Calculated properties

1. intermetallic TiTaW2 (P4/mmm): EAM (force field) average volume per atom 17 Å^3/atom
2. In3Sn (C2/m): WC average volume per atom 26 Å^3/atom
3. 15R-ZnS: PBE+D3(BJ) average volume per atom 20 Å^3/atom; vs measured: volume = 19.85 Å³/atom (15-layer polytype, diffraction)
4. γ-TiAl, [100] axis strained uniaxially by +2%: DFT-PBEsol average volume per atom 16 Å^3/atom